First-principles data

formula  symmetry  system  theory  remark  result  measured
tetragonal hafnium(IV) oxide  -  under biaxial strain of -3% in the (110) plane  revPBE  -  strain energy E_s 26.98 meV per atom; mean in-plane normal stress in the tension-positive convention -13.25 GPa  -
monoclinic HfZrTi₂O₈  Pm  -  PBE  -  calculated energy gap 3.38 eV  -
cubic PbLaFeTiO₆  F4̄3m  -  r2SCAN  -  magnetic moment 0.50 μB/atom  -
hexagonal Co₆ZrSiGe₅  P6̄m2  +0.5% axial strain in the [11̄00] direction  PET-OMat-S (machine-learned potential)  -  strain energy E_s 0.226 meV per atom; σ (uniaxial, tension positive) 1.167 GPa  -
orthorhombic ordered Zr₀.₅Ti₀.₅Si  Pmc2₁  -  LDA  -  cell volume per atom 15.7 A^3/atom  -
14H-carborundum  -  -  PBE  -  lowest zone-center optical phonon frequency (negative if imaginary) 66.16 cm^-1; average high-frequency dielectric constant 7.106; n_avg (long-wavelength limit, mean over directions) 2.666; birefringence Δn (n_e − n_o) 0.038  SiC (phase not stated): electronic permittivity = 6.7 (approximate), size of the birefringence = 0.043 (single crystal, at 589 nm); SiC (wurtzite, P63mc): refractive index = 2.648 (at 589.5 nm)
platinum disulphide  -  freestanding sheet  PBE  -  E_vac − E_VBM 6.36 eV  -
C15 NbCo₂  -  under biaxial strain of +1.5% in the (001) plane  PBE  -  calculated energy gap 0.00 eV  unstrained NbCo2 (MgCu2 type, Fd-3m): band gap = 0 eV (a metal, no gap)
trigonal Mg₂CdZn₃O₆  P3m1  under biaxial strain of -2.4% in the (112̄0) plane  PBEsol  -  cell volume per atom 9.8 A^3/atom  -
hexagonal ordered Sn₀.₅Ge₀.₅  P6₃mc  -  PBE  -  cell volume per atom 30.0 A^3/atom  -
trigonal MoSiC₂  P3m1  under biaxial strain of +4.5% in the (112̄0) plane  PBEsol  -  strain perpendicular to the (112̄0) plane -3.113 %  -
Mo3ReS5Se3  P3m1  +1.6% biaxial strain in the (0001) plane  PBE+D3(BJ)  -  strain perpendicular to the (0001) plane -0.547 %  -
cubic copper  Im3̄m  -  PET-OMat-S (machine-learned potential)  -  C11 135.3 GPa; C12 148.7 GPa; C44 98.07 GPa  -
alpha-quartz SiO2  P3221  at 3 GPa  GW (G₀W₀@PBE)  -  calculated direct band gap 9.322 eV  SiO2 (P42/mnm) at ambient pressure: optical gap = 8.75 eV (single crystal, 290 K, optical absorption threshold)
Sr2Ca2Co3F14  P-62m  -  PBE+U  -  cell volume per atom 13.5 A^3/atom  -
ZrTiPd2Sn2  P-4m2  -  HSE06  -  calculated direct band gap 0.767 eV  -
ordered Sn₀.₅Ge₀.₅Se  -  freestanding sheet, ε_yy = +3.2%, other strain components zero, y in-plane and ⊥ shortest lattice vector  HSE06  -  calculated energy gap 1.36 eV  -
ScIn2AlO6  R3  -  PBEsol  without LO-TO splitting  ω_max(Γ) 632 cm^-1  -
RuAl2  I4/mmm  -  LDA  -  cell volume per atom 13.4 A^3/atom  -
Pb2HfTiO6  I4mm  at 7.5 GPa  rev-vdW-DF2  doubtful  effective mass of electrons 0.79 m_0  -
CdZnSSe  Pmm2  +0.8% uniaxial strain along [001]  PBE  -  lowest zone-center optical phonon frequency (negative if imaginary) 60.37 cm^-1  -
rhombohedral dichromium tritelluride  R3̄  +3.6% axial strain in the [0001] direction  HSE06  -  largest single-site spin moment (m_max) 3.197 μ_B  unstrained Cr2Te3 (trigonal, Cr-deficient NiAs-type, P-31c): ordered moment = 2.6 μB (for Cr, neutron diffraction)
trigonal Ru₂Ni  P3̄m1  -  RPBE  -  calculated energy gap 0.00 eV  -
hexagonal NbSSe  P6₃mc  -  HSE06  -  calculated energy gap 0.00 eV  -